DFT results

## alpha-AsGaO4, (11-20) in-plane biaxial strain of +3%
MACE-MPA-0 (machine-learned potential) results
volume per atom: 15.8 Å³/atom
expt.: unstrained AsGaO4 (P3121): volume 13.63 Å³/atom (293 K, diffraction)

## Ca4ScNbSe8 (space group C2/m)
PBEsol results
volume per atom: 26.3 Å³/atom

## GaN, (0001) in-plane biaxial strain of +1%
PBE results
volume per atom: 11.9 Å³/atom
expt.: unstrained GaN (P63mc): volume 11.52 Å³/atom (diffraction)

## As8B5Sb3 (space group Pm, #6)
PBE results
volume per atom: 21.5 Å³/atom

## ordered Sn0.125Ge0.125Si0.75 (space group Cm, #8)
PET-OMat-S (machine-learned potential) results
volume per atom: 22.5 Å³/atom

## Ga3KNiO6 (space group P-1, #2)
PBE+U results
volume per atom: 17.4 Å³/atom

## ordered Sn0.5Ge0.4Si0.1 (space group Cm, #8), uniaxial [010] strain of +3%
PET-OMat-S (machine-learned potential) results
volume per atom: 29.8 Å³/atom

## RuW (space group P4/mmm, #123)
r2SCAN results
volume per atom: 14.7 Å³/atom

## Al4S2SeTe (space group P3m1, #156)
PBE+D3(BJ) results
volume per atom: 24.3 Å³/atom

## Bi2SeTe2 (space group R-3m, #166), (0001) in-plane biaxial strain of -4.5%
GFN1-xTB (tight binding) results
volume per atom: 27.6 Å³/atom

## Au2CuSn3 (space group P63/mmc, #194)
PBEsol results
volume per atom: 21.1 Å³/atom

## MoSiC2 (space group P-4m2)
PET-OMat-S (machine-learned potential) results
volume per atom: 11.7 Å³/atom

## Pr2CoTiO6 (space group Fm-3m)
PET-OMat-S (machine-learned potential) results
volume per atom: 12.0 Å³/atom

## As2N2Zn4Zr (space group P4/mmm, #123)
MACE-MPA-0 (machine-learned potential) results
volume per atom: 15.4 Å³/atom

## TaW2MoS8 (space group Pmm2)
LDA results
volume per atom: 17.0 Å³/atom

## In2LiPt (space group Fm-3m, #225)
r2SCAN results
volume per atom: 17.6 Å³/atom